BaPt2As [I-42d], at 1 GPa by DFT-HSE06 → computed bandgap 0.0 eV
Cl6CsInRb2 [R3, No. 146] by DFT-r2SCAN → electron effective mass m* 0.74 m0
Al5In2Sb7 [I-4m2, No. 119] by HISS+SOC → computed smallest valence-to-conduction band gap at the same k-point 1.545 eV
As3Co4PS3Se [R3, No. 146] by DFT-PBEsol → E_f -0.6 eV per atom
MgAl2GeN4 [I-42m] by OFR2 → electron effective mass m* 0.29 m0
Al2GaP3 [C222_1, No. 20] by GW (G0W0 from r2SCAN) → computed smallest valence-to-conduction band gap at the same k-point 2.376 eV
MnMoV2 [F-43m, No. 216] by DFT-r2SCAN → DOS near EF (about ±0.2 eV) 0.560 states/eV per atom, average Fermi velocity 4.819 10⁵ m/s
zinc orthostannate [I-42d, No. 122] by DFT-PBEsol (remark: without LO-TO splitting) → highest-frequency Γ mode without LO–TO splitting 644 1/cm [observed: Zn2SnO4 (inverse spinel, Fd-3m): highest zone-centre phonon 667 cm⁻¹ (ceramic, 300 K, Raman spectroscopy)]
CHfTi [Fmmm, No. 69] by rev-vdW-DF2 → DOS near EF (about ±0.2 eV) 0.498 states/eV per atom
Mg2ZnCdSe4 [Cm], +1% biaxial strain in the (010) plane by DFT-r2SCAN → unit-cell edge length a 14.06 Å, length of lattice vector b 4.148 Å, length of lattice vector c 7.321 Å, ρ_calc 4.284 g cm⁻³, average nearest-neighbor distance ⟨dNN⟩ 2.534 Å, shortest center-to-vertex distance in the Se coordination polyhedron 2.470 Å
PdPt5 [Cmmm, No. 65], +4.5% shear deformation between [001] and [100] by EAM (force field) → minimum optical phonon frequency ω_min at the Γ point (imaginary modes negative) 81.93 1/cm
AsCd4CsP2 [P4/mmm, No. 123], fixed CsMg4P2As cell by SG4 → computed bandgap 0.4 eV